Computed values

r2SCAN+SOC gives ScZn3 (space group Fm-3m) a DOS within ~0.2 eV of EF of 0.285 states/eV per atom and an average vF of 8.296 10⁵ m/s.
DFT-LDA gives SrMgSn3 (space group I-4m2) a DOS within ~0.2 eV of EF of 0.486 states/eV per atom.
optB88-vdW gives Ti2Fe (space group Cmcm) a DOS within ~0.2 eV of EF of 0.783 states/eV per atom.
r2SCAN+SOC predicts that Pt2Cu (space group C2/c) has a DOS within ~0.2 eV of EF of 1.085 states/eV per atom.
HSEsol predicts that Co3ZnC (space group Pm-3m) has a DOS within ~0.2 eV of EF of 0.603 states/eV per atom, a DOS spin polarization near EF of -39.96 % and a maximum local spin moment of 1.215 Bohr magnetons.
AM05 predicts that Mn4RhAu3 (space group I4/mmm) (remark: not the ground state) has a DOS within ~0.2 eV of EF of 0.708 states/eV per atom, a DOS spin polarization near EF of -44.39 % and a maximum local spin moment of 3.712 Bohr magnetons.
mBEEF gives Zr2CAs (space group R3m) (on the lattice of Ti2CAs) a DOS within ~0.2 eV of EF of 0.509 states/eV per atom and an average vF of 4.721 10⁵ m/s.
GGA-PBEsol predicts that MgHfZnGa (space group Pmmm) (on the lattice of MgTiZnGa) has a DOS within ~0.2 eV of EF of 0.312 states/eV per atom and an average vF of 6.370 10⁵ m/s.
PBEsol+U predicts that Sc2B (space group R-3m) (on the lattice of Y2B) has a DOS within ~0.2 eV of EF of 1.028 states/eV per atom and an average vF of 1.969 10⁵ m/s.
DFT-LDA predicts that Ta2W4Mo (space group R-3m) has a DOS within ~0.2 eV of EF of 0.393 states/eV per atom.
GGA-PBEsol predicts that Ti2MoGa2 (space group C2/m) has a DOS within ~0.2 eV of EF of 0.596 states/eV per atom, a G_VRH of 60.20 GPa, a modulus of elasticity (Hill average) of 158.4 GPa, a directionally averaged bare plasma frequency of 3.137 eV, a ρ × λ (directional average) of 16.63 10⁻¹⁶ Ω m² and a ν (Hill average) of 0.315.
GGA-PBEsol gives Pt7Ni2 (space group P-31m) (+2.4% biaxial strain in the (11-20) plane) a DOS within ~0.2 eV of EF of 1.609 states/eV per atom, a DOS spin polarization near EF of -42.28 %, a maximum local spin moment of 0.900 Bohr magnetons, an elastic strain energy of 19.40 meV atom⁻¹ and an average in-plane stress (tensile positive) of 8.778 GPa.
r2SCAN+D3(BJ) gives tetragonal MoGe2 (+1.6% uniaxial strain along [001], other dimensions held) a DOS within ~0.2 eV of EF of 0.183 states/eV per atom, an average vF of 4.191 10⁵ m/s, an elastic strain energy of 4.473 meV atom⁻¹ and a tension-positive uniaxial stress of 5.806 GPa.
rMS-RPBEl gives SnPb3C2Ge2 (space group Pmm2) (+1.6% biaxial strain in the (001) plane) a DOS within ~0.2 eV of EF of 0.280 states/eV per atom.
SCAN gives Nb2TiMo (space group Cmm2) a DOS within ~0.2 eV of EF of 1.259 states/eV per atom and an average vF of 3.521 10⁵ m/s.
LDA (VWN) predicts that HfZrTa2Ge2 (space group I4mm) (+1% uniaxial strain along [110]) has a DOS within ~0.2 eV of EF of 0.483 states/eV per atom.
LDA+SOC gives La3AlO (space group Pm-3m) (+1.12% shear strain between [110] and [001]) a DOS within ~0.2 eV of EF of 0.660 states/eV per atom.
WC predicts that Cu2Sb-type MnAlGe (space group P4/nmm) has a DOS within ~0.2 eV of EF of 0.457 states/eV per atom, a DOS spin polarization near EF of -4.52 % and a maximum local spin moment of 2.061 Bohr magnetons. Experiment gives it an ordered moment of 1.4 μB (powder, for Mn, neutron diffraction).
GGA-PBEsol gives TiIrRhCu (space group Pmmm) a DOS within ~0.2 eV of EF of 0.858 states/eV per atom, an average vF of 2.898 10⁵ m/s, a G_VRH of 108.4 GPa, a modulus of elasticity (Hill average) of 283.6 GPa, a directionally averaged bare plasma frequency of 4.361 eV and a ρ × λ (directional average) of 8.998 10⁻¹⁶ Ω m².
r2SCAN meta-GGA gives LuB6 (space group Pm-3m) a DOS within ~0.2 eV of EF of 0.114 states/eV per atom.
r2SCAN meta-GGA predicts that Cr3Si (space group Fm-3m) (+1.6% uniaxial strain along [001]) (remark: doubtful) has a DOS within ~0.2 eV of EF of 0.661 states/eV per atom, an average vF of 2.496 10⁵ m/s, a DOS spin polarization near EF of -99.98 %, a maximum local spin moment of 2.154 Bohr magnetons, an elastic strain energy of 1.683 meV atom⁻¹ and a tension-positive uniaxial stress of 2.425 GPa.
GGA-PBEsol gives Pt3Zn (space group Cmmm) a DOS within ~0.2 eV of EF of 0.682 states/eV per atom, an average vF of 5.308 10⁵ m/s, a directionally averaged bare plasma frequency of 7.103 eV and a ρ × λ (directional average) of 6.502 10⁻¹⁶ Ω m².
r2SCAN meta-GGA predicts that V2NiSi2 (space group P4/mbm) (on the lattice of Ti2NiSi2) has a DOS within ~0.2 eV of EF of 0.826 states/eV per atom.
MS-B86bl gives TiAl (space group P6_3/mmc) a DOS within ~0.2 eV of EF of 1.058 states/eV per atom and an average vF of 3.190 10⁵ m/s.
vdW-DF3-opt1 gives ordered Sn0.125Ge0.875 (space group R3) a DOS within ~0.2 eV of EF of 0.250 states/eV per atom.
HSE06 hybrid DFT predicts that ScPdCu (space group Cmcm) has a DOS within ~0.2 eV of EF of 0.534 states/eV per atom.
r2SCAN meta-GGA gives Ta3MoN4 (space group P-6m2) a DOS within ~0.2 eV of EF of 0.367 states/eV per atom.
GGA-PBEsol predicts that SnTi2CGe2 (space group I-4m2) (on the lattice of SnSi2CGe2) has a DOS within ~0.2 eV of EF of 0.457 states/eV per atom.
PBEsol+SOC gives Hg2CuTi-type Ti2CoSi (on the lattice of Ti2CoGa) a DOS within ~0.2 eV of EF of 0.365 states/eV per atom, a maximum local spin moment of 1.366 Bohr magnetons and a maximum absolute local orbital moment of 0.004 Bohr magnetons.
r2SCAN+D3(BJ) gives ordered Hf0.25Ti0.75N (space group Pm-3m) a DOS within ~0.2 eV of EF of 0.420 states/eV per atom.
optB88-vdW predicts that Li2Pb (space group Cmcm) has a DOS within ~0.2 eV of EF of 0.260 states/eV per atom.
HSEsol gives NiPt2 (space group I4/mmm) a DOS within ~0.2 eV of EF of 0.381 states/eV per atom, a DOS spin polarization near EF of -27.02 % and a maximum local spin moment of 1.297 Bohr magnetons.